CsSnGaF₆ in No. 1, -2.4% strain applied along the [001] axis by CAM-B3LYP (remark: doubtful: this method may have relaxed the cell to another structure than the given one) => calculated bandgap 8.60 eV
Sc₃CoAl₃Si₂ in No. 189 by SCAN => DOS near EF (about ±0.4 eV) 0.320 states/eV per atom
MgSc2SiO6 in R3 by DFT (r2SCAN) => wavenumber of the lowest-lying optical phonon at the Brillouin zone centre (negative if imaginary) 231.0 cm-1, ⟨ε∞⟩ 3.871, orientationally averaged refractive index in the long-wavelength limit 1.968, optical birefringence (extraordinary minus ordinary) -0.056
Sc₃N₂ in No. 166 by HISS => wavenumber of the lowest-lying optical phonon at the Brillouin zone centre (negative if imaginary) 125.1 cm-1
Ir7Rh2 in P-31m by DFT (r2SCAN) => calculated bandgap 0.00 eV
Rh₂ZnB₂ in No. 139 by r²SCAN-L => mean atomic volume 11.0 Å³/atom
Zr2CSn in R-3m by DFT-PBEsol => DOS near EF (about ±0.2 eV) 0.529 states/eV per atom, average electron speed at the Fermi level 4.687 10⁵ m/s, arithmetic mean of the Voigt and Reuss shear moduli 62.48 GPa, Young's modulus (Voigt–Reuss–Hill average) 161.2 GPa, elastic tensor component C11 220.9 GPa, elastic tensor component C12 56.97 GPa; vs expt.: Zr2CSn (P63/mmc): Young's modulus 178 GPa
BaO in No. 136 by DFT-PBEsol => mean atomic volume 26.3 Å³/atom
PtRhAl2 in I-4m2 by vdW-DF => mean atomic volume 15.0 Å³/atom
Ru₂IrNi₂Al₅ in No. 99, +3% strain applied along the [100] axis by DFT (r2SCAN) => DOS near EF (about ±0.2 eV) 0.397 states/eV per atom, strain energy 7.749 meV/atom, applied uniaxial stress (σ > 0 for tension) 6.450 GPa
Heusler TiCo2Al in Fm-3m, +2.4% biaxial strain in the (001) plane by TASK (remark: doubtful) => net magnetic moment μ 0.25 μ_B/atom; vs expt.: unstrained TiCo2Al (Fm-3m): saturation moment per atom 0.185 μB
La3ZnIn2 in P4/mmm, +0.75% biaxial strain in the (001) plane by DFT (r2SCAN) => unit cell dimension a 3.863 Å, lattice parameter c 11.92 Å, volumetric mass density 6.648 g/cm^3, ⟨dNN⟩ 3.346 Å, min. Zn–1NN distance 3.255 Å, longest Zn bond length in the first coordination shell 3.255 Å
spinel CdAl₂O₄ by hybrid DFT (HSE06) => calculated bandgap 4.51 eV
spinel MgV₂O₄ in No. 227 by r²SCAN+rVV10 (remark: not the ground state) => net magnetic moment μ 0.57 μ_B/atom
GaAl₅NAs₅ in No. 156 by WC => calculated bandgap 0.00 eV
MgZn2Te3 in P31m by PET-OMAD-S+D3(BJ) (machine-learned potential) => average κL at 300 K 6.143 W/(m·K), κph(300 K) perpendicular to the c axis 6.123 W/(m·K), lattice thermal conductivity κL along c at 300 K 6.184 W/(m·K), mean κ_lat of the monoisotopic crystal at T = 300 K 6.289 W/(m·K)